First-principles data

We ran SCAN on InLi3O2 (#67) (remark: doubtful: it includes the strain energy of another functional's geometry) and found that its formation energy per atom is -1.41 eV per atom.
When chalcopyrite copper aluminum disulfide is calculated with LDA, the cell volume per atom is 17.6 A^3/atom. Experimentally, it has a volume of 18.38 Å³/atom (diffraction).
We ran PBE on Ta2Ru2IrCo3 (#12) ((001) in-plane biaxial strain of -0.75%) and found that its average DOS within approximately ±0.2 eV of the Fermi level is 0.942 states/eV per atom.
We ran HSE06 on AlP (Pa-3) and found that its calculated smallest direct gap is 1.790 eV. In experiments on AlP (phase not stated), the smallest direct gap is 3.62 eV (77 K).
When Ba2LaTaO6 (#123) is calculated with AM05, the formation energy per atom is -3.01 eV per atom.
When WB4 (Immm) is calculated with PET-OMat-S (machine-learned potential) (remark: without LO-TO splitting), the highest phonon wavenumber at q = 0 (without LO–TO splitting) is 812 cm⁻¹.
When Pb4As (#139) ([100], [001] shear strain component = +1.5%) is calculated with PBE, the mean nearest-neighbour distance is 3.249 Å, the shortest bond length from Pb to its first coordination sphere is 3.130 Å and the distance from Pb to its farthest first-shell neighbor is 3.724 Å.
We ran SevenNet-0 (machine-learned potential) on MgZnSn2O6 (R3) (remark: without LO-TO splitting) and found that its highest phonon wavenumber at q = 0 (without LO–TO splitting) is 585 cm⁻¹.
When cinnabar-type HgSe (P3121) (+1.5% biaxial strain in the (10-10) plane) is calculated with GW (G₀W₀@PBE), the calculated band gap E_g is 1.07 eV. In experiments on unstrained HgSe (F-43m), the band gap is 0.0 eV (zero-gap material).
We ran PBEsol on IrPdGeSi (#31) and found that its cell volume per atom is 14.9 A^3/atom.
We ran PW91 on CuTiO2 (R-3m) and found that its average DOS within approximately ±0.2 eV of the Fermi level is 0.570 states/eV per atom and its avg. Fermi velocity v_F is 2.971 10⁵ m/s.
We ran HSE06 on Zn7S6Se (#44) and found that its calculated smallest direct gap is 3.010 eV.